Computed values

Compound	Symmetry	System	Method	Computed band gap [eV]	measured
AlBi2O6Ru	C2/m	at 3 GPa	DFT (r2SCAN)	0.00	-
lithium iodide (LiI)	P63mc	-	DFT-PBEsol	4.32	LiI (P63mc): optical gap = 6.12 eV (film, exciton spectrum)
BCo4Y	P6/mmm	no spin	WC	0.00	-
Ba2O9SrTi3	P4mm	-	hybrid DFT (HSE06)	3.29	-